| crystal | space group | theory | computed band-gap energy [eV] | expt. |
|---|---|---|---|---|
| La2IrO6 | P-3, No. 147 | r2SCAN meta-GGA | 0.6 | - |
| kesterite-type Cu2ZnGeS4 | - | HSE06 hybrid DFT | 1.9 | band gap 2.11 eV (10 K, optical transmission) |
| full-Heusler YPd2Bi | - | HSE06 hybrid DFT | 0.0 | - |
| MgTiO2 | Cm | r2SCANh | 0.6 | - |
| TlLaMg2O5 | Cmcm | HSE06 hybrid DFT | 3.2 | - |
| RbPaSe3 | Pnma, No. 62 | HSE06 hybrid DFT | 2.2 | - |
| LiSrGaAs2 | I-4m2, No. 119 | HSE06 hybrid DFT | 1.0 | - |
| CsSrBrCl2 | P4/mbm, No. 127 | r2SCAN+rVV10 | 5.0 | - |
| CaSO4 | I-42m, No. 121 | HSE06 hybrid DFT | 7.8 | - |
| CsYS2 | R-3m, No. 166 | HSE06 hybrid DFT | 3.1 | - |
| CaMnInO4 | C2 | r2SCAN meta-GGA | 1.3 | - |
| Cu2GeTe2 | R-3m, No. 166 | rev-vdW-DF2 | 0.0 | - |
| FePd6C | R-3 | r2SCAN meta-GGA | 0.0 | - |
| ordered Ga0.25Al0.75P | P6_3mc, No. 186 | r2SCANh | 2.3 | - |
| NaLiNiP2 | Cmcm | HSE06 hybrid DFT | 0.6 | - |
| Sr2MnSbO6 | I4/m | DFT (PBE) | 0.7 | - |